CdY2ScN in P4/mmm by PBEsol → formation enthalpy -1.0 eV/atom
ordered Sn0.5Ge1.5C in P3m1 by PBEsol → elastic stiffness constant C33 227.6 GPa, elastic stiffness constant C44 52.14 GPa, ν (Hill average) 0.278, Vickers hardness (empirical model) 7.787 GPa, v_L (polycrystal) 5.322 km s⁻¹, v_t (polycrystal) 2.950 km s⁻¹
Sc3CuIn3Si2 in P-62m by PBEsol → formation enthalpy -0.5 eV/atom
Ti2Ge in P4/nmm by r2SCAN → volume 16 Å^3/atom
Sc3Zn2Sn in P4/mmm by r2SCAN+SOC → calculated band-gap energy 0.0 eV
Sr2YLaIr in P4/mmm by PET-MAD-S 1.6 (machine-learned potential) → VRH shear modulus G 14.35 GPa, Young's modulus E in the Hill approximation 37.72 GPa, elastic stiffness constant C11 59.43 GPa, elastic stiffness constant C12 5.85 GPa, elastic stiffness constant C13 29.26 GPa, elastic stiffness constant C33 70.48 GPa
ordered LiGaSe0.5S1.5 in C2 by PBEsol → v_L (polycrystal) 4.647 km s⁻¹, v_t (polycrystal) 2.479 km s⁻¹, Debye temperature Θ_D from the average sound velocity 301.4 K
AgInGa4Te4Se4 in P-42m by SevenNet-0 (machine-learned potential) → bulk modulus B 28 GPa
MgHfO3 in Cmcm by PBEsol → maximum phonon frequency at Γ (simulation cell) 689.3 cm-1
GaAl2N3 in Imm2, +2% biaxial strain in the (001) plane by DD-r2SCANH → calculated lowest direct band-gap energy E_dir 5.092 eV; vs experiment: GaAl2N3 (alloy, P63mc): band gap = 4.87 eV (film, optical transmittance and reflectance)
Hf2SnS3Se3 in R3, on the lattice of Hf2TiS3Se3 by rVV10 → softest optical mode frequency at q = 0 (negative if unstable) 47.24 cm-1
Na3TaSe3S in Cm by HSEsol → calculated band-gap energy 3.1 eV
Hg2GeTe4 in I-42m by r2SCAN → m_e* 0.10 m₀
Ti2VSi2 in P4/mbm by PBEsol → volume 14 Å^3/atom
HfGeO4 in Cmmm, at 10 GPa by DD-r2SCANH → calculated lowest direct band-gap energy E_dir 4.451 eV
SrNiBr6 in R-3m by LDA (remark: doubtful: it relaxed to a cell whose proportions differ from the given one's by over 8%) → volume 26 Å^3/atom
Ba3Hf2ZrO9 in P-3m1 by r2SCAN+rVV10 (remark: doubtful) → directional harmonic mean hole mass ⟨1/m_h*⟩⁻¹ 1.265 m₀
Ta2W3Mn in R-3m, on the lattice of Ta2V3Mn by HSE06 (remark: without LO-TO splitting) → maximum zone-center phonon frequency (no LO-TO splitting) 395 cm-1
Cs2TaSI5 in I4mm by rMS-RPBEl → formation enthalpy -1.0 eV/atom
hcp Ar in P63/mmc, at 4 GPa by evGW0@r2SCAN → calculated band-gap energy 13.9 eV; vs experiment: Ar (solid, Fm-3m) at ambient pressure: band gap = 14.3 eV (solid, not at room temperature)
LaZnCd in P63/mmc by rSCAN (remark: doubtful: it includes the strain energy of another functional's geometry) → ΔE_mix vs. P6/mmm LaCd2 and P6/mmm LaZn2 25.67 meV atom⁻¹
Si2GeC in Cm by HSE06 → average distance d_avg from C to the 4 nearest atoms 1.948 Å, average distance d_avg from Ge to the 4 nearest atoms 2.355 Å
Bi2Si2O7 in C2/m, at 6 GPa by HSE06 → calculated lowest direct band-gap energy E_dir 3.776 eV
Hf2TaSi6 in C222 by r2SCAN → electrical resistivity at 300 K 14 uOhm cm